Computed values

| formula | space group | case | theory | remark | result | experimental value |
|---|---|---|---|---|---|---|
| Sc2Nb5Ga3Al20 | Cmmm | - | DFT-r2SCAN | - | crystallographic density D$_x$ 4.47 g/cc; E$_{compound}$ − E$_{competing}$ phases 52 meV per atom; cohesion energy 4.42 eV/atom; D(E$_F$) 0.16 per eV per atom | - |
| EuBi$_{17}$Sb$_6$Se$_{35}$Br | Pm | - | DFT-HSE06 | - | calculated band gap E$_g$ 0.45 eV | - |
| Hf$_3$GeB$_4$ | R$\bar{3}$m | - | DFT-r2SCAN | - | formation energy -0.88 eV/atom | - |
| YN | Cmmm | - | DFT-r2SCAN | - | V/N 16.2 Å³ per atom | YN (Fm-3m): volume 14.65 Å³/atom (diffraction) |
| Ba3Hf5O13 | I-4m2 | (103) surface | DFT-r2SCAN | - | E$_{surf}$ 1.31 J/m^2 | - |
| CaBe$_2$Al$_2$N$_4$ | P4/m | (100) face | DFT-r2SCAN | - | E$_{surf}$ 1.52 J/m^2 | - |
| MnAs | P4/nmm | - | DFT-r2SCAN | - | crystallographic density D$_x$ 4.95 g/cc; E$_{compound}$ − E$_{competing}$ phases 269 meV per atom; cohesion energy 3.23 eV/atom; D(E$_F$) 0.19 per eV per atom | MnAs (P63/mmc): density 6.18 g/cm³ |
| BiScS3 | R3c | - | DFT-r2SCAN | - | B$_0$ 63 GPa | - |
| Zn$_3$Ge$_5$Re$_4$O$_6$N$_{10}$ | R3m | (11$\bar{2}$0) face | DFT-PBEsol | - | ionization energy 5.49 eV | - |
| Ta$_3$GaGe$_4$As | C2 | - | DFT-r2SCAN | - | V/N 16.1 Å³ per atom | - |
| K$_2$SnO$_2$ | P$\bar{1}$ | - | DFT-r2SCAN | - | formation energy -1.56 eV/atom | - |
| Cu$_6$SnO$_8$ | Fm$\bar{3}$m | (111) face | r2SCAN+U+rVV10 | may be polar | E$_{surf}$ 1.14 J/m^2 | - |
| La$_2$CuGaO$_6$ | P2$_1$/c | - | DFT-r2SCAN | - | total magnetic moment per atom 0.00 μB per atom | - |
| LiDyO$_2$ | P2$_1$/c | - | DFT-r2SCAN | - | B$_0$ 116 GPa | - |
| BaBeO$_2$ | R$\bar{3}$c | (02$\bar{2}$1) face | DFT-r2SCAN | - | E$_{surf}$ 0.72 J/m^2 | - |
| LaSmAl$_2$O$_6$ | Pmn2$_1$ | - | DFT-r2SCAN | 4f moments left out | total magnetic moment per atom 0.00 μB per atom | - |
| TiTaCo | I4mm | - | DFT-PBEsol | the magnetic order is undecided | maximum local magnetic moment 0.39 Bohr magnetons; saturation magnetization 0.00 T; abs((N_↑ − N_↓)/(N_↑ + N_↓)) at E$_F$ 0.00 %; min(E$_{non}$-FM) − E$_{FM}$ -1 meV per magnetic atom | - |
| CsNa$_5$Lu$_{10}$O$_{18}$ | C2/m | - | DFT-r2SCAN | - | V/N 15.3 Å³ per atom | - |
| Hg8GaGe2AsTe16 | P-4 | - | DFT-HSE06 | - | calculated band gap E$_g$ 0.10 eV | - |
| BiIn$_2$O$_3$F$_3$ | P2$_1$2$_1$2 | - | r2SCAN+rVV10 | - | V/N 13.2 Å³ per atom | - |
| MgCdGe$_2$AsP$_3$ | P1 | - | r2SCAN+rVV10 | - | effective static dielectric constant seen by a point charge 12.1 | - |
| Ba$_5$Hg$_3$O | I4/mcm | - | r2SCAN+rVV10 | - | formation energy -1.00 eV/atom | - |
| Cr$_2$GeSb$_4$O$_{13}$ | P$\bar{1}$ | - | r2SCAN+U | - | V/N 11.8 Å³ per atom | - |
| MoZn$_4$In$_8$Sn$_3$Sb$_{15}$Te | Pm | - | r2SCAN+rVV10 | - | V/N 32.6 Å³ per atom | - |